| crystal | space group | case | method | remark | result | experiment |
|---|---|---|---|---|---|---|
| SnZr4C2As | P-6m2, no. 187 | - | DFT-r2SCAN | metallic, and in good metals electrons carry most of the heat | κ_e (Wiedemann–Franz, 300 K) 32 W/(m·K); bulk/shear modulus ratio 1.55; longitudinal sound velocity v_L 6.31 km s⁻¹; shear wave velocity 3.71 km s⁻¹; average speed of sound 4.11 km s⁻¹; Debye temperature T_D 474 K; theoretical minimum κ_L 1.1 W/(m·K) | - |
| RuRb3O5 | P3121, no. 152 | - | r2SCAN shifted to the HSE06 gap | - | long-wavelength refractive index 2.04; ε_inf 4.16; refractive index at 589 nm 1.88; optical anisotropy Δn in the long-wavelength limit 0.056; birefringence (λ = 589 nm) 0.126; energy at which direct absorption first reaches 1 per micrometre 1.68 eV | - |
| UAsS | P4/nmm, no. 129 | - | DFT-r2SCAN | - | mean atoms-in-molecules (AIM) basin volume for U 19.7 Å^3; mean atoms-in-molecules (AIM) basin volume for As 21.3 Å^3; mean atoms-in-molecules (AIM) basin volume for S 23.3 Å^3 | - |
| CuVS2 | R3m | - | DFT-HSE06 | - | computed bandgap energy 1.38 eV | - |
| GaIn3Ag4Sr2 | P-4m2, no. 115 | - | DFT-r2SCAN | - | CIE 1976 lightness 90; a* (CIELAB colour) -4; b* (CIELAB color) 12; metric chroma C*_ab 13 | - |
| AlCuNiMn | F-43m, no. 216 | - | DFT-r2SCAN | - | free-carrier plasma energy without interband screening 6.94 eV; lowest plasmon energy ħω_pl 15.69 eV; plasmonic figure of merit −ε′/ε″ at 633 nm 0.23; α_s (opaque sample) 36 %; daylight transmission at 10 nm thickness 38 %; average interband ε₂ between 800 and 2500 nm 14 | - |
| Ga2Zn9Sc3 | Immm, no. 71 | - | DFT-r2SCAN | - | cell volume per atom 16.2 Å^3/atom | - |
| SbBrO2F6 | P2/c, no. 13 | - | r2SCAN+rVV10 | - | energy separation between the two highest valence bands 0.00 eV | - |
| SrLaAsSe | R3m | - | r2SCAN+rVV10 | - | minimum lanthanum–arsenic bond distance d_min 3.00 Å; minimum lanthanum–selenium bond distance d_min 3.14 Å; minimum strontium–arsenic bond distance d_min 3.15 Å | - |
| PbRbSbO4 | P21/m, no. 11 | - | r2SCAN shifted to the HSE06 gap | - | energy at which direct absorption first reaches 1 per micrometre 4.35 eV; computed energy difference ΔE (absorption onset minus band gap) 0.14 eV; energy at which direct absorption first reaches 10 per micrometre 4.44 eV; direct absorption coefficient at 589 nm 0.00 per μm; theoretical maximum power conversion efficiency of a 0.5 μm thick solar cell from direct absorption 0.0 % | - |
| SnMg3SrN4 | I41/a, no. 88 | 119Sn Mössbauer spectrum | DFT-r2SCAN | - | Sn isomer shift δ (vs. CaSnO3 or SnO2) 0.93 mm/s; quadrupole splitting ΔE_Q of Sn -0.83 mm/s; EFG tensor eigenvalue V_zz for Sn 9.52 ×10²¹ V/m²; EFG asymmetry parameter η at the Sn site 0.57 | - |
| Ca2AlRuO6 | P4/mmm | - | DFT-r2SCAN | - | ΔE_hull 60 meV/atom; cohesive energy 5.65 eV atom⁻¹; mass density 4.64 g/cc | - |
| Pd3Rh3Fe2 | Pmmm, no. 47 | - | DFT-r2SCAN | - | electronic density of states at the Fermi level N(E_F) 0.77 per eV per atom | - |
| AuNa5P2 | P63/mmc, no. 194 | - | r2SCAN shifted to the HSE06 gap | - | n_⊥c (λ = 589 nm) 2.64; refractive index at 589 nm for light polarized along c 4.29 | - |
| AlZnAg | Imm2, no. 44 | - | DFT-r2SCAN | - | Fermi-level DOS projected onto Ag 4d orbitals (per eV per Ag atom) 0.042; Fermi-level DOS projected onto Zn 3d orbitals (per eV per Zn atom) 0.007; Fermi-level DOS projected onto Al 3p orbitals (per eV per Al atom) 0.26 | - |
| GaInAg2Te4 | I-4, no. 82 | - | r2SCAN+rVV10 | - | Ag 4d orbital occupancy per atom 9.9; silver 4d band centre (filled states only, valence band top at zero) -3.91 eV; In 5s orbital occupancy per atom 1.1; indium 5s band centre (filled states only, valence band top at zero) -6.24 eV; In 5p orbital occupancy per atom 1.7; Ga 4s orbital occupancy per atom 1.2 | - |
| Ni2La2SbAs | P-6m2, no. 187 | - | DFT-r2SCAN | - | rigidity modulus 38.5 GPa; tensile modulus 102 GPa; negative ratio of transverse to axial strain 0.32; mass density 7.36 g/cc; bulk modulus 92.2 GPa; universal elastic anisotropy index 0.20 | - |
| Na2Er2O(BO3)2 | P21/c | - | DFT-r2SCAN | - | average Bader charge of Na 0.88 e; average Bader charge of Er 2.23 e; average Bader charge of B 2.39 e; average Bader charge of O -1.57 e | - |
| W3Ca3N5 | P-1, no. 2 | - | DFT-r2SCAN | - | cell volume per atom 14.9 Å^3/atom | - |
| CuPt3Co2 | P4/mmm, no. 123 | - | DFT-r2SCAN | - | cell volume per atom 13.4 Å^3/atom | - |
| Ni21Tm2B6 | Fm-3m, no. 225 | - | DFT-r2SCAN | - | volume-normalized absorption cross section of a small nanosphere in water (400–700 nm) 18 μm²/μm³; volume-normalized absorption cross section of a small nanosphere in water (700–1350 nm) 4.7 μm²/μm³ | - |
| BiBa6Te2At3 | C2/m, no. 12 | - | r2SCAN+rVV10 | - | Te 5s orbital occupancy per atom 1.8; normalized first moment of the occupied Te 5s projected density of states about E_F -11.88 eV; Te 5p orbital occupancy per atom 5.4; normalized first moment of the occupied Te 5p projected density of states about E_F -3.61 eV; At 6p orbital occupancy per atom 5.7; normalized first moment of the occupied At 6p projected density of states about E_F -5.21 eV | - |
| Ac2NTeF | I-4m2, no. 119 | - | r2SCAN shifted to the HSE06 gap + SOC | - | long-wavelength refractive index 2.53; ε_inf 6.38; refractive index at 589 nm 2.73; optical anisotropy Δn in the long-wavelength limit 0.063; birefringence (λ = 589 nm) 0.121; energy at which direct absorption first reaches 1 per micrometre 2.50 eV | - |
| La2Co | Pnma | - | DFT-r2SCAN | - | ε_2 at 0.5 eV excluding the intraband (Drude) term 49; ε_2 at 0.75 eV excluding the intraband (Drude) term 30; ε_2 at 1 eV excluding the intraband (Drude) term 29; ε_2 at 1.25 eV excluding the intraband (Drude) term 26; ε_2 at 1.5 eV excluding the intraband (Drude) term 27; ε_2 at 2 eV excluding the intraband (Drude) term 25 | - |
| C13H16BF2NO3 | P1, no. 1 | - | r2SCAN+rVV10 | - | m*_DOS (electrons) 9.1 mₑ; CB effective density of states at 300 K 6.9e+20 per cm³; splitting between the lowest and second-lowest conduction bands 0.17 eV; hole mass 9.4 mₑ; density-of-states mass m_d* for holes 9.7 mₑ; effective DOS N_v (T = 300 K) 7.5e+20 per cm³ | - |
| BaCuSe2O8 | P-1, no. 2 | - | r2SCAN+U | - | μ_0M 0.070 T | - |
| VFeGaC | P-3m1 | - | DFT-r2SCAN | - | mean atoms-in-molecules (AIM) basin volume for V 9.3 Å^3; mean atoms-in-molecules (AIM) basin volume for Fe 9.8 Å^3; mean atoms-in-molecules (AIM) basin volume for Ga 16.2 Å^3; mean atoms-in-molecules (AIM) basin volume for C 9.6 Å^3 | - |
| Bi12TiO20 | I23 | - | DFT-HSE06 | - | computed direct gap E_g^dir 3.94 eV; computed band gap with SOC 3.22 eV; computed min. direct gap (incl. SOC) 3.50 eV | band gap 3.1 eV (optical absorption edge) |
| SnAlZn2Sr | I4mm, no. 107 | - | DFT-r2SCAN | - | computed band gap with SOC 0.00 eV | - |
| Cr5MoW4 | P4/mmm, no. 123 | - | DFT-r2SCAN | - | mean atoms-in-molecules (AIM) basin volume for W 16.6 Å^3; mean atoms-in-molecules (AIM) basin volume for Mo 15.6 Å^3; mean atoms-in-molecules (AIM) basin volume for Cr 10.8 Å^3 | - |
| LiCaPaF8 | I-4 | - | DFT-r2SCAN | - | heat of formation -3.95 eV atom⁻¹ | - |
| Pd3Au2Sn8 | Cmmm | - | DFT-r2SCAN | - | width of the hyperbolic region 0.00 eV; average interband ε₂ between 800 and 2500 nm 63 | - |